With r2SCAN, we obtain for PbMgC₂O₆ [R32] a net spin moment of 0.00 μB per atom.
Calculations on the radium beryllium chloride RaBeCl₄ [I4₁/a] with PBEsol yield a computed E_gap of 5.35 eV.
As measured, TeO2 (P41212) has a static permittivity of 23.4 (single crystal, 298 K). With r²SCAN+rVV10, we obtain for α-TeO2 [P41212] a low-frequency dielectric constant of 21.9.
With r2SCAN, we obtain for intermetallic K₃BaMgSn [Cmcm] a computed E_gap of 0.00 eV.
Calculations on Zr5FeSn2 [I4/mcm] with r²SCAN+rVV10, from the Fermi surface yield a ⟨ħω_p⟩ of 2.59 eV.
Calculations on double perovskite CrCa₂SbO₆ with r²SCAN+U, averaged at 300 K yield an avg. mh* of 2.60 m0.
Calculations on the mercury niobium oxide HgNbO₃ [I4₁/amd] with r²SCAN+rVV10 yield a net spin moment of 0.00 μB per atom.
With r²SCAN+rVV10, we obtain for the lanthanum mercury iodide LaHg₂I₃ [Cmcm] an electron density-of-states effective mass of 2.97 m0, a m*e along the lightest axis of 1.43 m0, a heaviest principal electron mass of 19.7 m0, a splitting between the lowest and next conduction bands at the conduction band minimum of 0.18 eV, a hole density-of-states effective mass of 0.53 m0 and a mh* along the lightest direction of 0.12 m0.
Measurements on Nb3Al (Pm-3n) find a bulk modulus of 177 GPa (powder). With r2SCAN, we obtain for Cr3Si-type triniobium aluminide a compression modulus of 168 GPa.
With phonons alone in PBEsol, at 300 K, we obtain for intermetallic ScAu₄ [I4/m] a 300 K mean free path of conduction electrons of 19.0 nm.
Calculations on ScCN₂F [P4/mbm] with HSE06 yield a high-frequency dielectric constant ε∞ of 3.23, a lowest optical phonon frequency at Γ of 113 cm-1 and an ω_max(Γ) with LO–TO splitting of 2190 cm-1.
Calculations on CaMgIn4 [P4/mmm] with r²SCAN, for the best-conducting or the mean polarisation yield a lowest plasmon resonance energy (max-conductivity or avg. polarization) of 11.61 eV.
With r2SCAN, we obtain for intermetallic NaDyPbSn [P4mm] a crystal density of 7.72 g/cm3, an energy relative to competing phases of 103 meV atom⁻¹ and a DOS at the Fermi level of 0.33 per eV per atom.
With r2SCAN, we obtain for RbCu2Si [R-3m] a ρph(300 K) along the best-conducting direction (r2SCAN) of 14.07 μΩ·cm, a resistivity anisotropy ρ_max/ρ_min (r2SCAN) of 50.26, a phonon contribution to the resistivity at 77 K (Ziman formula, r2SCAN meta-GGA) of 4.09 μΩ·cm, a phonon-limited (1/ρ)(dρ/dT) at room temperature from r2SCAN of 0.35 % per K, a τ_Drude (300 K, r2SCAN) of 9.0 fs and a Drude plasma frequency calculated with r2SCAN of 5.11 eV.
Calculations on Be₂As₂Te [P222₁] with r2SCAN yield a ΔHf of -0.22 eV/atom.
With the Bethe-Salpeter equation (on r²SCAN's bands), we obtain for the sodium cobalt aluminum oxide Na₇Co₃Al₄O₁₄ [C2/m] a BSE binding energy of the lowest singlet exciton of 2.529 eV, an energy offset ΔE of the lowest optically bright exciton from the lowest singlet state of 1682 meV, a splitting between the lowest singlet and the first non-dark singlet of 1299 meV, a total oscillator strength f_tot of the first bright exciton of 0.13 per nm³, an oscillator strength of the first bright exciton along its strongest polarization direction of 0.4 per nm³ and an exciton singlet–triplet splitting of 720.2 meV.
Calculations on NbOBrCl [C2] with vdW-DF-cx, at 0 K, by one route yield a Psp of 20.3 μC/cm2.
Calculations on the cesium palladium selenide CsPd₂Se₃ [R3̄m] with derived from perturbation theory for the dielectric response (r²SCAN) yield a maximum refractive index n over all polarization directions of 3.56 and a ⟨Z*⟩(Pd) of 0.87 e.
Calculations on the calcium hafnium sulfide CaHf₂S₄ [R3̄m] with r²SCAN+rVV10, from the Fermi surface yield a ⟨ħω_p⟩ of 4.03 eV.
Calculations on the actinium iodide Ac₃I [P6̄m2] with r2SCAN yield a net spin moment of 0.00 μB per atom.
Calculations on SrPtN [P42/mmc] with r2SCAN yield a spectral width of the hyperbolic region of 1.23 eV, a C* (CIE L*C*h) of 20, a L* of 66, an a* (CIE 1976 L*a*b*) of 11, a b* of 16 and a minimum principal-axis plasma energy ħω_p,min of 1.07 eV.
Calculations on the hafnium hydride Hf₅H₃ [R3̄m] with r2SCAN yield a crystal density of 12.55 g/cm3, an energy relative to competing phases of 39 meV atom⁻¹, a cohesive energy of 5.15 eV/atom and a DOS at the Fermi level of 0.38 per eV per atom.
With r2SCAN, we obtain for boron trioxide [P6₁] (window: 830 1150) a frequency of the strongest IR mode between 830 and 1150 cm⁻¹ of 848 cm-1, a band strength A of the most intense infrared absorption within 830–1150 cm⁻¹ of 906 km/mol per formula unit, a volume-normalized sum of IR mode intensities from 830 to 1150 cm⁻¹ of 54.05 km/mol per Å³, a fraction of the full-spectrum IR intensity in the strongest line between 830 and 1150 cm⁻¹ of 17 % and a highest Γ-point phonon frequency without LO–TO splitting of 1276 cm-1.
With PBE, we obtain for LaNiSb [P63/mmc] (compare: mixture) a PBE band gap of 0.00 eV.
With r²SCAN+rVV10, we obtain for LaTlBrCl₃ [Pmc2₁] a crystal density of 5.30 g/cm3, an energy relative to competing phases of 55 meV atom⁻¹ and a cohesive energy of 4.18 eV/atom.
Calculations on MnCaAsH [P4/nmm] with HSE06 yield a computed smallest direct band-gap energy Eg,dir of 1.59 eV.
With r2SCAN, we obtain for intermetallic SrNi₂ [P6/mmm] a ΔHf of 0.07 eV/atom.
Calculations on lanthanum polonide [P6̄m2] with r²SCAN+rVV10 yield a crystal density of 7.91 g/cm3, an energy relative to competing phases of 32 meV atom⁻¹, a cohesive energy of 4.79 eV/atom and a DOS at the Fermi level of 0.28 per eV per atom.
Calculations on gallium antimonate [I4₁md] with r²SCAN+rVV10 with independent particles and HSE06's gap, at 589 nm yield a double refraction at 589 nm (if that is longer than the direct-gap wavelength) of 0.084 and a n at 589 nm (for ħω < direct Eg) of 1.97.
With r2SCAN, we obtain for the lithium magnesium palladium silicide Li₃MgPd₂Si₂ [R3m] a cell volume per atom of 13.6 Å^3/atom.
Experiment gives Be2SiO4 (R-3) a band gap of 8.5 eV (single crystal, 300 K, estimate from VUV reflection and luminescence excitation spectra). With HSE06, we obtain for phenakite (beryllium silicate) a computed E_gap of 7.92 eV.
With r²SCAN+rVV10, we obtain for the lead yttrium bismuth selenide PbYBiSe₄ [P2/m] a cell volume per atom of 29.9 Å^3/atom.